Calculated properties

Compound & Symmetry & Method & Relative change in magnetic moment per unit volumetric strain, (dM/M)/(dV/V) & Bulk modulus under hydrostatic loading [GPa] & measured \\
\hline
orthorhombic TiCrB4 & Immm & r2SCAN & 1.92 & 237 & - \\
hexagonal Zr2Ga & P-62m & r2SCAN & 3.07 & 110 & - \\
tetragonal FeRh4CuIn2 & P4/mmm & r2SCAN & 0.34 & 189 & - \\
Ti4Nb3 & P21/m & r2SCAN & 3.79 & 125 & - \\
tetragonal Cr4Ni15Ga & P4/mmm & r2SCAN & 2.07 & 195 & - \\
hexagonal Sc6VBi2 & P-62m & r2SCAN & 1.12 & 65.5 & - \\
V9O22 & P21/m & r²SCAN+U & -0.02 & 61.8 & - \\
monoclinic strontium iron niobate (Sr2FeNbO6) & P21/c & r²SCAN+U & 0.04 & 171 & - \\
tetragonal Y2CoIn & P4/mmm & r2SCAN & 0.64 & 67.5 & - \\
orthorhombic CoPt(NH3)4(C2O4)2·4H2O & I222 & r²SCAN+U+rVV10 & -0.02 & 33.0 & - \\
triclinic Ni2Rh7Ir2 & P-1 & r2SCAN & 5.91 & 275 & - \\
Y5Sc5Sn6 & Amm2 & r2SCAN & 4.25 & 70.4 & - \\
trigonal Ti2Mn4Al3 & P-3m1 & r2SCAN & 1.44 & 91.0 & - \\
hexagonal Mg(BF4)3 & P63/m & r²SCAN+rVV10 & 0.02 & 20.9 & - \\
WFe2Rh5 & I4/mmm & r2SCAN & 0.59 & 254 & - \\
monoclinic SnV2O6 & C2/m & r2SCAN & 0.59 & 180 & - \\
tetragonal V2PdPt & P4/mmm & r2SCAN & 4.26 & 187 & - \\
vanadium dioxide(M1) & - & r²SCAN+U & 0.70 & 208 & bulk modulus = 213 GPa (monoclinic M1, 300 K, high-pressure powder XRD) \\
CrFe5Al4 & P4/mmm & r2SCAN & 1.42 & 138 & - \\
Sr2MnPtO6 & I4/m & r²SCAN+U & 2.02 & 152 & - \\
FeRu3Ga2 & P4/mmm & r2SCAN & 1.14 & 229 & - \\
triclinic Ti2V2O7 & P1 & r²SCAN+U & 0.46 & 109 & - \\
triclinic BaCuRuO5 & P-1 & r2SCAN & 0.36 & 64.5 & - \\
monoclinic RbTi5Se8 & C2/m & r2SCAN & 1.40 & 50.0 & - \\
orthorhombic Ni3Pt & Imm2 & r2SCAN & 0.85 & 207 & - \\
monoclinic La4Ti9Si4O30 & C2/m & r²SCAN+U & 0.32 & 147 & - \\
tetragonal Zr2Fe2Ga & P4/mbm & r2SCAN & 1.15 & 114 & - \\
tetragonal CoRh4ZnGa2 & P4/mmm & r2SCAN & 0.35 & 213 & - \\
tetragonal Y2MnNi3Ge4 & P-4m2 & r2SCAN & 0.75 & 119 & - \\
orthorhombic Co5Al & Cmmm & r2SCAN & 0.48 & 189 & - \\
tetragonal MnPt7Ge2Bi2 & I4/mmm & r2SCAN & 0.24 & 133 & - \\
tetragonal Ti3PdZn4 & P4/mmm & r2SCAN & 2.47 & 124 & - \\